We ran DFT (r2SCAN) on the (10-11) facet of InN2Ti3 [P6_3/mmc] and found that its surface energy is 1.66 J/m². When M′-type neodymium tantalate is calculated with DFT (r2SCAN), the volume is 13.2 Å³ per atom. Experimentally, NdTaO4 (C2/c) has a volume of 13.12 Å³/atom (diffraction). When a neutral N vacancy in CaTaN2 [R-3m] (N-rich) is calculated with DFT (r2SCAN), the formation energy is 3.82 eV. We ran r2SCAN+rVV10 on CsPrHgTe3 [Cmcm] and found that its volume is 38.3 Å³ per atom.